{"compound": "(001)-oriented C11b NbSi2 surface", "system": "8.2-Å-thick slab", "experiment": "bulk NbSi2 (P6222): band gap 0 eV (a metal, no gap)", "method": "DFT (PBEsol)", "theoretical energy band gap [eV]": 0.0}
{"compound": "Be3ZnO4", "space_group": "No. 38", "system": "fluorine atom occupying an oxygen lattice site (next to 4 Be), site fraction 1/16", "method": "DFT (PBE)", "energy of substitution [eV]": 1.7}
{"compound": "(010)-oriented Y2Hf2O7 surface", "space_group": "No. 12", "system": "9.4-Å-thick slab", "method": "DFT-LDA", "VBM depth below vacuum [eV]": 5.8}
{"compound": "HfSn3Si2Ge2O16", "space_group": "No. 25", "method": "vdW-DF-cx", "average electron effective mass [m_0]": 0.26}